Within PET-OMAD-S (machine-learned potential), Mg3Y4Bi [R-3m] is found to have a Voigt–Reuss–Hill shear modulus of 18.97 GPa, an E_Hill of 50.00 GPa, a C11 of 84.49 GPa, a C12 of 31.41 GPa, a C13 of 19.98 GPa and a C33 of 101.0 GPa. Within LDA, the Sc2Se3 (010) surface [#11] (3.8 Å thick film) is found to have a calculated bandgap energy of 1.8 eV. In the lab, bulk Sc2Se3 (Fddd) shows a band gap of 2.13 eV. Within HSE12, WMo4S10 [#8] is found to have a calculated bandgap energy of 1.6 eV. As measured, Mo0.8W0.2S2 (alloy) has an optical gap of 1.82 eV (A exciton emission peak, exfoliated monolayer, photoluminescence). The point defect Va_Ge^0 in Hf4GeSi [#97] (24-atom simulation cell) was studied in SCAN+rVV10, where its density of electronic states g(E) within roughly 0.4 eV on either side of the Fermi level equals 0.514 states/eV per atom. Within PBEsol, the point defect Ag_Ti (site 2 of 3) in Ti3TaAl2C2 [#156] (on 1 of 12 sublattice sites) is found to have a density of electronic states g(E) within roughly 0.4 eV on either side of the Fermi level of 0.500 states/eV per atom. Within LDA, the point defect Au_Co in cubic Laves phase TiCo2 (on 1 of 16 sublattice sites) is found to have a density of electronic states g(E) within roughly 0.4 eV on either side of the Fermi level of 1.425 states/eV per atom and a maximum local spin moment of 0.001 Bohr magnetons. Within r²SCAN+SOC, the point defect Sn_Hf^0 (6-fold site) in Hf3SnN2 [#194] (36-atom simulation cell) is found to have a density of electronic states g(E) within roughly 0.4 eV on either side of the Fermi level of 0.271 states/eV per atom. A sheet of Mo2SeTe3 [#12] (layer number N = 1) was studied in rev-vdW-DF2, where its calculated smallest direct gap equals 1.182 eV. Within HSE06, the point defect I_Te in GaSiTe4 [#82] (on 1 of 20 sublattice sites) (remark: doubtful: it includes the strain energy of another functional's geometry) is found to have a substitutional energy of -0.7 eV. Within r2SCAN, CdHgMg4S4Se2 [#6] is found to have a mean atomic volume of 25 Å³/atom. Within BEEF-vdW, CoGe [#62] is found to have a calculated bandgap energy of 0.0 eV. In experiments on CoGe (P213), the band gap is 0 eV (metallic, no gap). Within DD-RSH-CAM, NaAsS2 [#9] is found to have a calculated maximum bandgap in the neighbourhood of the Fermi energy of 2.739 eV and a calculated gap between the highest occupied and lowest unoccupied levels of 2.739 eV. When NaAsS2 (P21/c) is measured, the band gap is 2.23 eV. Within MACE-MPA-0 (machine-learned potential), the marcasite-type OsTe2 (010) surface (6.4 Å thick film) is found to have a surface energy per unit area of 0.7 J m-2. Ta substituting for Sc (8-fold site) in YSc4Ir5 [P4/mmm] (1 in 16) was studied in PET-OMAD-S (machine-learned potential), where its substitutional energy equals 0.9 eV. Within HSE06, a sheet of Sn2HfF8 is found to have a calculated maximum bandgap in the neighbourhood of the Fermi energy of 5.863 eV and a calculated gap between the highest occupied and lowest unoccupied levels of 5.863 eV. Within r2SCAN, substitutional vanadium on the titanium site in Mg2TiO4 [#55] (on 1 of 4 sublattice sites) is found to have a calculated maximum bandgap in the neighbourhood of the Fermi energy of 1.248 eV and a calculated gap between the highest occupied and lowest unoccupied levels of 0.803 eV.